{"formula": "MgWN2", "sg": "P63/mmc", "xc": "MACE-MPA-0 (machine-learned potential)", "mean atomic volume [Å³/atom]": 10}
{"formula": "4Hc-tantalum diselenide", "case": "+0.5% biaxial strain in the (0001) plane", "xc": "rev-vdW-DF2", "mean atomic volume [Å³/atom]": 22, "expt.": "unstrained TaSe2 (P63mc): volume 21.75 Å³/atom (diffraction)"}
{"formula": "tetragonal Zn2AuAl intermetallic", "sg": "P4/mmm", "xc": "PBEsol", "min. optical phonon freq. at Γ (imag. as negative) [cm^-1]": 62.77}
{"formula": "tetragonal gold tin antimonide AuSnSb", "sg": "P4/nmm", "xc": "HSE06", "theoretical band gap [eV]": 0.0}
{"formula": "Li2Ge2Se3", "sg": "C2/m", "xc": "PBEsol", "remark": "doubtful", "hole conductivity effective mass (directional harmonic mean) [m0]": 0.161}
{"formula": "BaZnO2", "sg": "P4/nmm", "xc": "PBEsol", "median photon energy of the optical transitions [eV]": 7.662}
{"formula": "orthorhombic GeBi3O7", "sg": "C2221", "xc": "MACE-MPA-0 (machine-learned potential)", "bulk modulus B [GPa]": 117}
{"formula": "triclinic C20H20S2", "sg": "P-1", "case": "at 0.5 GPa", "xc": "HSE06+D3", "theoretical direct gap E_g,dir [eV]": 3.477}
{"formula": "rhombohedral MoNbCSi", "sg": "R3m", "case": "at 3 GPa", "xc": "r²SCAN", "average DOS within approximately ±0.2 eV of the Fermi level [states/eV per atom]": 0.816, "mean Fermi speed [10⁵ m/s]": 3.702}
{"formula": "tetragonal ordered AgBr0.5I0.5", "sg": "P4/mmm", "xc": "PBEsol", "single-crystal elastic constant C33 [GPa]": 83.99, "single-crystal elastic constant C44 [GPa]": 8.48, "Voigt-Reuss-Hill Poisson ratio ν_VRH": 0.383, "v_L (polycrystal) [km/s]": 3.080, "shear sound speed (polycrystalline) [km/s]": 1.340, "Debye temperature from elastic constants [K]": 154.0}
{"formula": "cubic rubidium tungsten bromide Rb2WBr6", "sg": "Fm-3m", "case": "on the lattice of Rb2UBr6", "xc": "HLE17", "average DOS within approximately ±0.2 eV of the Fermi level [states/eV per atom]": 1.614}
{"formula": "monoclinic lanthanum yttrium oxide La7YO12", "sg": "Pm", "case": "+1.6% biaxial strain in the (001) plane, other dimensions held", "xc": "HSE06", "theoretical band gap [eV]": 3.9}
{"formula": "rhombohedral barium zinc selenide Ba3ZnSe4", "sg": "R-3c", "case": "-0.8% uniaxial strain along [0001]", "xc": "B1WC", "strong-absorption edge at α = 10 × 10⁴ cm⁻¹ [eV]": 3.575, "optical reflectance for 589 nm light [%]": 16.33, "index of refraction n for 589 nm light": 2.356, "imaginary refractive index (589 nm)": 0.000, "index of refraction n for 193 nm light": 2.494, "imaginary refractive index (193 nm)": 1.809}
{"formula": "monoclinic SrPb2SnTe3S", "sg": "Pm", "case": "-1% uniaxial strain along [100]", "xc": "PET-OMAD-S (machine-learned potential)", "mean atomic volume [Å³/atom]": 32}
{"formula": "orthorhombic Mg5Y intermetallic", "sg": "Cmmm", "xc": "LAK", "average DOS within approximately ±0.2 eV of the Fermi level [states/eV per atom]": 0.513}
{"formula": "cubic lanthanum zirconate", "sg": "Fd-3m", "case": "+2% biaxial strain in the (001) plane, other dimensions held", "xc": "HISS", "conduction-band effective mass [m0]": 0.78}
{"formula": "AsS3F", "sg": "Pc", "case": "on the lattice of PS3F", "xc": "GLLB-SC", "hole conductivity effective mass (directional harmonic mean) [m0]": 0.893}
{"formula": "tetragonal CaLaAg intermetallic", "sg": "I4mm", "xc": "rMS-RPBEl", "average DOS within approximately ±0.2 eV of the Fermi level [states/eV per atom]": 1.274, "mean Fermi speed [10⁵ m/s]": 2.738}
{"formula": "trigonal barium lead telluride BaPb2Te3", "sg": "P-3m1", "case": "-0.5% biaxial strain in the (0001) plane", "xc": "GW (G0W0@HSE06)", "theoretical band gap [eV]": 2.0}
{"formula": "tetragonal Rh4NiAl5 intermetallic", "sg": "P4/mmm", "case": "on the lattice of Co4NiAl5", "xc": "PBEsol", "average DOS within approximately ±0.2 eV of the Fermi level [states/eV per atom]": 0.324}
{"formula": "hexagonal ordered Hg0.5Mg0.5Te", "sg": "P63mc", "xc": "PBEsol", "crystallographic density D_x [g cm⁻³]": 5.864, "avg. NN distance r_NN [Å]": 2.797, "a-axis lattice constant [Å]": 4.598, "c-axis length [Å]": 14.85, "Mg-site bond length averaged over the 4 nearest neighbours [Å]": 2.789}
{"formula": "Si5Ge6C", "sg": "Pm", "xc": "PET-OMAD-S (machine-learned potential)", "formation energy per atom [eV/atom]": 0.2}
{"formula": "rhombohedral As2SSe2", "sg": "R-3m", "xc": "r2SCAN+D3(BJ)", "mean atomic volume [Å³/atom]": 22}
{"formula": "monoclinic BaYBS4", "sg": "C2/m", "xc": "PET-MAD-S 1.6+D3(BJ) (machine-learned potential)", "remark": "without LO-TO splitting", "ω_max(Γ) [cm^-1]": 890}
{"formula": "epsilon-Fe3Ge", "case": "-1.2% biaxial strain in the (0001) plane", "xc": "LDA+SOC", "average DOS within approximately ±0.2 eV of the Fermi level [states/eV per atom]": 1.204, "largest atomic spin magnetic moment [Bohr magnetons]": 1.770, "maximum absolute local orbital moment [Bohr magnetons]": 0.049, "expt.": "unstrained Fe3Ge (hexagonal kagome, Mn3Sn type, P63/mmc): ordered moment 2 μB (for Fe)"}
{"formula": "trigonal MgZn2SSe2", "sg": "P3m1", "xc": "GW (G0W0@HSE06)", "theoretical band gap [eV]": 1.1}
{"formula": "monoclinic LaTlInYSe4", "sg": "P2/m", "xc": "TM", "formation energy per atom [eV/atom]": -1.4}
{"formula": "trigonal BaRhAsO6", "sg": "P-31c", "xc": "vdW-DF-C09", "remark": "doubtful: it includes the strain energy of another functional's geometry", "formation energy per atom [eV/atom]": -1.6}
{"formula": "trigonal SnHf2S5Te", "sg": "P3m1", "xc": "MS2", "remark": "doubtful: it includes the strain energy of another functional's geometry", "formation energy per atom [eV/atom]": -0.9}
{"formula": "tetragonal magnesium mercury beryllium telluride MgHg2Be2Te5", "sg": "I-4m2", "xc": "PET-OMat-S (machine-learned potential)", "remark": "without LO-TO splitting", "ω_max(Γ) [cm^-1]": 448}
{"formula": "rhombohedral lanthanum aluminate", "case": "+1.5% shear strain between [0001] and [11-20]", "xc": "HSE06", "theoretical band gap [eV]": 5.1, "expt.": "unstrained LaAlO3 (R-3c): band gap 5.6 eV (single crystal, optical measurement)"}
{"formula": "Sr2CrTaO6", "sg": "I4/m", "xc": "r²SCAN", "remark": "not the ground state", "mean atomic volume [Å³/atom]": 12}